{"formula": "CuAsS", "sg": "#164", "xc": "PBEsol", "volume [Å³ per atom]": 18.8, "experimental value": "CuAsS (Pnma): volume = 19.35 Å³/atom (298 K, diffraction)"}